First-principles data

formula & space group & system & functional & result & expt. \\
\hline
RuAl2 & I4/mmm & Re substitutional on Al, substituted fraction x = 1/18 & r2SCAN meta-GGA & lattice constant a 3.056 Å; lattice constant c 8.920 Å; mean distance from the doped site to its 14 nearest neighbours 2.814 Å; change in volume per atom 1.202 % & - \\
ordered In0.5Ga0.5S0.5Se0.5 & P2/m & Pb substitutional on In, substituted fraction x = 1/8 & DFT (PBEsol) & lattice constant a 4.434 Å; lattice constant b 3.868 Å; lattice constant c 10.61 Å; mean distance from the doped site to its 4 nearest neighbours 2.819 Å; change in volume per atom -2.884 % & - \\
Hg3ZrSe2Cl6 & P2_1/c & - & HSE06+D3 & lattice constant a 6.631 Å; lattice constant b 7.664 Å; lattice constant c 13.32 Å & a = 6.633, c = 13.113 Å (diffraction, on the paper's own axes) \\
FeSb4 & C222_1 & - & r2SCAN meta-GGA & lattice constant a 6.026 Å; lattice constant b 12.19 Å; lattice constant c 6.575 Å & - \\
CrAg3Se4 & P-43m & Cd substituting for Ag, 1 in 12 & r2SCAN meta-GGA & lattice constant a 6.229 Å; mean distance from the doped site to its 4 nearest neighbours 2.637 Å; change in volume per atom 0.917 % & - \\
Sr2SnS3 & C2/c & - & HSE06 hybrid DFT & lattice constant a 13.39 Å; lattice constant b 6.035 Å; lattice constant c 8.454 Å; density 3.998 g/cm³; mean distance to the nearest neighbour 2.859 Å; β of the conventional cell 108.4 ° & - \\
HgGa2Po4 & I-4 & Zn substitutional on Ga (site 1 of 2), substituted fraction x = 1/10 & r2SCAN meta-GGA & lattice constant a 6.349 Å; lattice constant c 12.28 Å; mean distance from the doped site to its 4 nearest neighbours 2.731 Å; change in volume per atom -0.590 % & - \\
ScGeSbTe4 & Cm & - & r2SCAN meta-GGA & lattice constant a 13.76 Å; lattice constant b 5.989 Å; lattice constant c 12.11 Å & - \\